r2SCAN meta-GGA run on lanthanum vanadate (100) in #125, 5.7 Å thin film finished: ionization potential = 7.30 eV
r2SCAN meta-GGA run on Sc₃CoCu₂ in #123 finished: lattice constant a = 3.200 Å, lattice constant c = 9.668 Å, density = 5.384 g/cm³, mean distance to the nearest neighbour = 2.766 Å, shortest distance between two atoms = 2.730 Å
DFT (PBEsol) run on L21 TiPd₂In, Co-for-Pd substitution, 1 out of 16 finished: density of states within about 0.4 eV of the Fermi level = 0.763 states/eV per atom, spin polarisation near the Fermi level = -1.24 %, net spin moment of the cell = 0.796 μB, largest spin moment on one atom = 0.931 μB
DFT (PBEsol) run on CoIrSi₄ in #123, Cu-for-Ir substitution, 1 out of 4 finished: density of states within about 0.4 eV of the Fermi level = 0.289 states/eV per atom
r2SCAN meta-GGA run on tolovkite (IrSbS) in #198 finished: lattice constant a = 6.073 Å [lab value: a = 6.027 Å (X-ray diffraction)]
PET-OMat-S (machine-learned potential) run on Ca₂Fe₃RuSi₂P₂ in #5 finished: volume = 15.2 Å³ per atom
r²SCAN+SOC run on Ti₄TaRu₃Cu₂ in #8, neutral Cu-on-Ru antisite (site 1 of 3), supercell of 30 atoms finished: density of states within about 0.4 eV of the Fermi level = 0.661 states/eV per atom
rVV10 run on Hf₃TiS₂Se₆ in #12 finished: formation energy = -1.32 eV per atom
HSE12 run on TaNbCo (110) in #69, 6.4 Å thin film (remark: doubtful: it includes the strain energy of another functional's geometry) finished: surface energy = 3.02 J/m²
SCAN+rVV10 run on Mg₂MnI₆ in #162 (remark: doubtful) finished: hole mass (harmonic mean over directions) = 1.107 m_e
SCAN+rVV10 run on CsNaMgO₂ (001) in #15, 9.7 Å thin film finished: electron affinity = 1.35 eV
DFT-LDA run on Cd₂Zn₃S₅ in #8, P-for-S substitution (next to 4 Zn), 1 out of 15 finished: calculated gap between filled and empty levels = 0.000 eV